{"compound": "Al4Te2SeS", "space_group": "P3m1", "method": "PBEsol+D3", "formation energy [eV per atom]": -0.50}
{"compound": "YRu₂Si₂", "space_group": "I4/mmm, tetragonal", "system": "at a pressure of 4 GPa", "method": "DFT-LDA", "average DOS within approximately ±0.2 eV of the Fermi level [states/eV per atom]": 0.504}
{"compound": "Ag5In3Sb4", "space_group": "Pmm2", "system": "+0.8% biaxial strain in the (001) plane", "method": "MACE-MPA-0 (machine-learned potential)", "average volume per atom [A^3/atom]": 24.5}
{"compound": "Ru2PtAgAl", "space_group": "I4mm", "method": "DFT (PBEsol)", "a-axis lattice constant [Å]": 2.863, "c-axis length [Å]": 17.48, "crystal density [g cm⁻³]": 12.34, "average nearest-neighbour interatomic distance [Å]": 2.612, "minimum first-shell distance around Pt [Å]": 2.697, "distance from Pt to its farthest first-shell neighbor [Å]": 2.863}
{"compound": "TiSiC₂", "space_group": "P3m1, trigonal", "system": "-2.4% strain along [11̄00], no Poisson relaxation", "method": "r2SCAN meta-GGA", "theoretical minimum direct energy gap [eV]": 1.114}
{"compound": "B2 AlRu", "measured": "volume = 13.39 Å³/atom (diffraction)", "method": "SevenNet-0 (machine-learned potential)", "average volume per atom [A^3/atom]": 13.6}
{"compound": "SbTaO4", "space_group": "I-4m2", "method": "DFT (PBEsol)", "formation energy [eV per atom]": -2.11}
{"compound": "ZrTi₂N₃", "space_group": "Immm, orthorhombic", "system": "under uniaxial strain of -2% in the [010] direction", "method": "DFT (PBE)", "distance from Ti to its farthest first-shell neighbor [Å]": 2.229, "mean transverse normal strain [%]": 0.474}
{"compound": "Na5LiSe6", "space_group": "P-62m", "system": "at 3 GPa", "method": "DFT-LDA", "average DOS within approximately ±0.4 eV of the Fermi level [states/eV per atom]": 0.360}
{"compound": "VRuO4", "space_group": "Cmmm", "method": "r2SCAN meta-GGA", "average DOS within approximately ±0.2 eV of the Fermi level [states/eV per atom]": 0.577}
{"compound": "α-dimagnesium silicate", "system": "under uniaxial strain of -1.6% in the [100] direction", "measured": "unstrained Mg2SiO4 (Pnma): volume = 10.36 Å³/atom (295 K, diffraction)", "method": "SevenNet-0 (machine-learned potential)", "average volume per atom [A^3/atom]": 10.6}
{"compound": "AgSn", "space_group": "R3̄m, rhombohedral", "method": "DFT (PBEsol)", "crystal density [g cm⁻³]": 8.921, "average nearest-neighbour interatomic distance [Å]": 2.923, "a-axis lattice constant [Å]": 3.323, "c-axis length [Å]": 13.23, "⟨d⟩ from the Sn site to its 12 NNs [Å]": 3.123}
{"compound": "W₃Ag", "space_group": "P2/m, monoclinic", "method": "DFT (PBE)", "formation energy [eV per atom]": 0.52}
{"compound": "wurtzite indium monophosphide", "space_group": "P6₃mc, hexagonal", "measured": "InP (P63mc): band gap = 1.42 eV (nanostructure, 300 K, photoluminescence)", "method": "HSE06 hybrid DFT", "theoretical minimum direct energy gap [eV]": 1.425}
{"compound": "Hf₃Zr₃C₄", "space_group": "P3m1, trigonal", "method": "r2SCAN meta-GGA", "average DOS within approximately ±0.2 eV of the Fermi level [states/eV per atom]": 0.215}
{"compound": "CoPt₂Cu", "space_group": "R3m, rhombohedral", "method": "EAM (force field)", "bulk modulus B0 [GPa]": 193}
{"compound": "NiTa2", "space_group": "Fm-3m", "method": "DFT (PBEsol)", "average DOS within approximately ±0.2 eV of the Fermi level [states/eV per atom]": 1.172}
{"compound": "WMoRu₆", "space_group": "P6̄m2, hexagonal", "method": "r2SCAN meta-GGA", "average DOS within approximately ±0.2 eV of the Fermi level [states/eV per atom]": 1.001}
{"compound": "B-ditantalum pentoxide", "system": "(001)-plane biaxial strain: -1.2%", "method": "r2SCAN meta-GGA", "electron effective mass m* [m_0]": 1.63}
{"compound": "In₂Ga₃AsN₄", "space_group": "P1, triclinic", "system": "under uniaxial strain of +1.6% in the [001] direction", "method": "DFT (PBEsol)", "a-axis lattice constant [Å]": 4.948, "cell length b [Å]": 5.911, "c-axis length [Å]": 6.078, "crystal density [g cm⁻³]": 6.374, "average nearest-neighbour interatomic distance [Å]": 2.053, "minimum first-shell distance around As [Å]": 2.375}
{"compound": "In₂GaAlO₆", "space_group": "P6̄m2, hexagonal", "system": "(0001)-plane biaxial strain: -1.5%", "method": "DFT-LDA", "ΔE vs. the undeformed cell [meV atom⁻¹]": 6.031, "average in-plane stress (σxx + σyy)/2 (tensile > 0) [GPa]": -5.964}
{"compound": "w-BN", "space_group": "P63mc", "measured": "formation enthalpy = -262 kJ/mol (w-BN (wurtzitic), 298 K, derived from measured w-BN to h-BN transformation enthalpy, differential scanning calorimetry)", "method": "DFT (PBE)", "formation energy [eV per atom]": -1.45}
{"compound": "La2Mn2O7", "space_group": "Fd-3m", "system": "on the lattice of Y2Mn2O7", "method": "r²SCAN+rVV10", "electron effective mass m* [m_0]": 1.06}
{"compound": "ZrCuSi2", "space_group": "P4/nmm", "method": "AM05", "theoretical band gap [eV]": 0.00}
{"compound": "TiIn₃N₄", "space_group": "Pm3̄m, cubic", "method": "SevenNet-l3i5 (machine-learned potential)", "remark": "without LO-TO splitting", "ω_max(Γ) [cm^-1]": 461}
{"compound": "InAl₄P₅", "space_group": "R3m, rhombohedral", "system": "under uniaxial strain of -1% in the [0001] direction", "method": "SCAN", "mh* (harmonic average over directions) [m_0]": 0.389, "ΔE vs. the undeformed cell [meV atom⁻¹]": 1.073, "uniaxial stress (tension positive) [GPa]": -1.529}
{"compound": "RuCoSi₂", "space_group": "P4/mmm, tetragonal", "method": "r2SCAN meta-GGA", "remark": "doubtful: it includes the strain energy of another functional's geometry", "formation energy [eV per atom]": -0.44}
{"compound": "Cs2SnPbCl3Br3", "space_group": "Pm", "system": "at 4.5 GPa", "method": "DFT-LDA", "remark": "doubtful: it relaxed to a cell whose proportions differ from the given one's by over 8%", "mh* (harmonic average over directions) [m_0]": 0.261}
{"compound": "PtIn₂", "space_group": "Fm3̄m, cubic", "system": "(001)-plane biaxial strain: -2%", "method": "r2SCAN meta-GGA", "remark": "without LO-TO splitting", "ω_max(Γ) [cm^-1]": 147}
{"compound": "TaAl₂", "space_group": "P6₂22, hexagonal", "system": "at a pressure of 12 GPa", "method": "DFT (PBEsol)", "average DOS within approximately ±0.2 eV of the Fermi level [states/eV per atom]": 0.670}
{"compound": "In₂Ga₂SSe₃", "space_group": "P3m1, trigonal", "system": "under uniaxial strain of +0.5% in the [11̄00] direction", "method": "HSE06@PBE", "theoretical minimum direct energy gap [eV]": 0.982}
{"compound": "FeNi3Si2O8", "space_group": "Pmc21", "method": "r2SCAN meta-GGA", "magnetic moment per atom [μB/atom]": 0.00}